First-principles data

Formula	Space group	Case	Theory	Remark	Result	experiment
Ga₃P₂Sb	No. 115	lattice fixed to that of Al₃P₂Sb	HSE06	without LO-TO splitting	highest zone-center phonon 365 cm-1	Ga3P2Sb (alloy, F-43m): highest zone-centre phonon 335 cm⁻¹ (film, Raman scattering)
MgSeS	Cm	-	PET-MAD-S 1.6 (machine-learned potential)	-	highest zone-centre vibration of the computed cell 394.4 cm⁻¹; energy of mixing from MgSe2 and MgS2 in the R-3m structure 19.30 meV/atom	-